First-principles data

GGA-PBEsol gives SnPbSTe (No. 160) a mean electron effective mass of 0.54 m_e.
GGA-PBE predicts that K₃S₂O (No. 143) ((0001) in-plane biaxial strain of -0.8%) has a calculated smallest direct gap of 1.543 eV.
DFT-LDA gives ScGe₂SbTe₅ (No. 156) a formation energy of -0.41 eV/atom.
GGA-PBEsol predicts that ordered Sn₀.₂Si₀.₈C (No. 156) has a calculated band gap of 0.74 eV.
Experimentally, CrSb (P63/mmc) has a volume of 19.88 Å³/atom (diffraction). SevenNet-l3i5 (machine-learned potential) predicts that NiAs-type CrSb (P63/mmc) has a volume of 20.5 Å³/atom.
In the lab, unstrained PbTe (rocksalt, Fm-3m) shows a smallest direct gap of 0.32 eV (300 K, direct). GW (G0W0 from PBE) predicts that rock-salt lead telluride (-1.2% [001] uniaxial strain) has a calculated smallest direct gap of 1.024 eV.
Experiment gives unstrained Nb2O5 (C2/c) a volume of 11.91 Å³/atom (diffraction). PBE+D3(BJ) gives niobium(V) oxide (Nb₂O₅) (No. 11) (-1.2% [100] uniaxial strain) a volume of 12.7 Å³/atom.
GGA-PBE gives LuMg2 (Fd-3m) a density of states within about 0.2 eV of the Fermi level of 0.916 states/eV per atom.
DFT-LDA gives cubic perovskite lead hafnate (remark: doubtful) a hole mass (harmonic mean over directions) of 1.558 m_e.
LDA+SOC predicts that AgIn (No. 187) (+2.25% [11-20] uniaxial strain) has a density of states within about 0.2 eV of the Fermi level of 0.320 states/eV per atom and a mean Fermi velocity of 10.72 10⁵ m/s.
MACE-MPA-0 (machine-learned potential) predicts that Mn₂PtZn (No. 99) (remark: not the ground state; doubtful: it relaxed to a cell whose proportions differ from the given one's by over 8%) has a lowest optical phonon at the zone centre (negative if imaginary) of 116.5 cm⁻¹.
GW (G0W0 from PBE) predicts that beryllium selenate (BeSeO₄) (No. 82) (in the unit cell of BeSO₄) has a calculated smallest direct gap of 7.681 eV.
DFT-LDA predicts that Cd₂Mn₃O₈ (No. 12) ((010) in-plane biaxial strain of +3%) has a largest spin moment on one atom of 2.733 μB and a mean in-plane stress, positive in tension of 8.802 GPa.
CHGNet 0.3.0 (machine-learned potential) predicts that chalcopyrite zinc germanium arsenide (-1% [001] uniaxial strain) has an energy relative to the unstrained cell of 0.140 meV/atom and a uniaxial stress, positive in tension of -0.164 GPa.
GGA-PBE gives TiMoRe2 (Fm-3m) (-3% biaxial strain in the (110) plane) a lowest optical phonon at the zone centre (negative if imaginary) of 172.8 cm⁻¹.
When GaN (F-43m) is measured, the highest zone-centre phonon is 552 cm⁻¹. GGA-PBE gives rock-salt gallium nitride (No. 225) (remark: without LO-TO splitting) a highest zone-center phonon frequency of 183 cm-1.
GGA-PBEsol gives ordered Cd₀.₄Zn₀.₆S₀.₈Se₀.₂ (No. 160) (in the unit cell of Mg₂Zn₃S₄Se) a mean electron effective mass of 0.14 m_e.
GGA-PBE predicts that Hf₅NiSb₃ (No. 193) has a volume of 20.2 Å³/atom.
MACE-MPA-0 (machine-learned potential) predicts that Li₂NiIn (No. 216) has a formation energy of -0.21 eV/atom.
When unstrained Al2O3 (sapphire, R-3c) is measured, the band gap is 9.0 eV (300 K). r²SCAN predicts that theta-aluminum oxide ((001) in-plane biaxial strain of -4.5%) has a calculated smallest direct gap of 6.383 eV.
GGA-PBE gives NbTi3O8 (P2/m) (+3% shear strain between [010] and [001]) an energy relative to the unstrained cell of 3.090 meV/atom and a shear stress of 3.005 GPa.
MACE-MPA-0 (machine-learned potential) predicts that CCr₂ (No. 164) has a lowest optical phonon at the zone centre (negative if imaginary) of 244.8 cm⁻¹.
GGA-PBEsol gives Sc2Ti2O7 (C2/m) (+1.5% biaxial strain in the (010) plane) a calculated band gap of 3.69 eV.
MACE-MPA-0 (machine-learned potential) predicts that B₆N₃AsP₂ (No. 8) ((001) in-plane biaxial strain of +3%) has a volume of 9.6 Å³/atom.
GGA-PBE predicts that Hf2ZrTi3H6 (Pm) has a volume of 11.4 Å³/atom.
GGA-PBE predicts that ordered CoGa₀.₅Al₀.₅ (No. 123) (+1.6% biaxial strain in (100), no Poisson relaxation) (remark: without LO-TO splitting) has a highest zone-center phonon frequency of 331 cm-1.
In the lab, LiFeAs (P4/nmm) shows a volume of 14.94 Å³/atom (100 K, diffraction). GGA-PBE predicts that LiFeAs (P4/nmm) (spins alternating (100) planes) has a volume of 14.6 Å³/atom.
MACE-MPA-0 (machine-learned potential) gives Cu3Pb (P-6m2) an elastic constant C11 of 53.11 GPa, an elastic constant C12 of 64.52 GPa, an elastic constant C13 of 61.94 GPa, an elastic constant C33 of 82.65 GPa and an elastic constant C44 of 39.64 GPa.
BLYP gives Cr₂MoN₃ (No. 190) (remark: doubtful: it includes the strain energy of another functional's geometry) an energy relative to the P-62m order with 50% unlike pairs of -17.22 meV/atom.
DFT-LDA gives InGaAsBi (No. 25) a volume of 29.0 Å³/atom.
optB86b-vdW gives HfCoGa₅ (No. 123) ((001) in-plane biaxial strain of +1%) a density of states within about 0.2 eV of the Fermi level of 0.375 states/eV per atom, an energy relative to the unstrained cell of 1.677 meV/atom and a mean in-plane stress, positive in tension of 1.953 GPa.
PW91 gives Na₄IrO₄ (No. 87) a largest spin moment on one atom of 1.407 μB.